formula & symmetry & case & method & remark & result & experiment \\
\hline
CaHfSiO5 & C2/c & - & a hybrid's calculation of manganese's light (HSE06 ΔSCF on r²SCAN+U's structure, scaled to measurement) & - & emission energy E$_{em}$ of Mn²⁺ 1.98 eV & - \\
monoclinic BiIn$_{2}$O$_{3}$F$_{3}$ & #14 & - & r²SCAN & - & total magnetic moment per atom 0.00 μ_B/atom & - \\
PdGe23N32 & R-3m & - & r²SCANh & - & calculated E$_{g}$^SOC 3.34 eV; calculated density 6.71 g cm⁻³; energy relative to competing phases 157 meV per atom & - \\
monoclinic Bi$_{10}$Cu$_{11}$Sb$_{2}$S$_{23}$ & #6 & - & r²SCAN & - & mean atomic volume 22.7 Å³/atom & - \\
monoclinic BiP$_{9}$ & #4 & (001) surface & r²SCAN & perhaps lowered by a distortion & surface energy per unit area 0.05 J/m^2 & - \\
tetragonal Na$_{2}$Li$_{2}$Ru$_{7}$Ga$_{2}$Al$_{6}$ & #139 & - & r²SCAN+rVV10 & - & total magnetic moment per atom 0.00 μ_B/atom & - \\
orthorhombic LiBa$_{3}$LaTeO$_{8}$ & #63 & - & HSE06 & - & calculated smallest direct gap 4.34 eV & - \\
ZnGa2TeSe3 & P1 & - & r²SCAN+rVV10 & - & total magnetic moment per atom 0.00 μ_B/atom & - \\
monoclinic AgTh$_{2}$Nb$_{3}$O$_{12}$ & #15 & - & r²SCAN & - & mean atomic volume 13.4 Å³/atom & - \\
tetragonal BaIrSi$_{3}$ & #107 & compare: mixture & GGA-PBEsol & - & E$_{g}$ (PBEsol) 0.00 eV & - \\
rhombohedral CsSc$_{4}$SiTe$_{4}$ & #166 & - & r²SCAN+rVV10 & - & B$_{0}$ 52 GPa & - \\
tetragonal SmOBr & #129 & - & r²SCAN & - & E$_{f}$ -3.21 eV per atom & formation enthalpy -941.3 kJ/mol (with estimated heat capacities, at 298 K, by Knudsen effusion) \\
cubic Ti$_{3}$GaN & #221 & (100) surface & r²SCAN & - & surface energy per unit area 1.66 J/m^2 & - \\
orthorhombic In$_{16}$OsMo$_{7}$O$_{48}$ & #65 & - & r²SCANh & - & calculated density 6.57 g cm⁻³ & - \\
monoclinic Y$_{3}$ScTi$_{4}$O$_{14}$ & #15 & - & r²SCAN & - & calculated density 4.80 g cm⁻³; E$_{coh}$ 7.01 eV per atom & - \\
tetragonal CsMg$_{4}$P$_{3}$ & #123 & - & r²SCAN+rVV10 & - & mean atomic volume 24.8 Å³/atom & - \\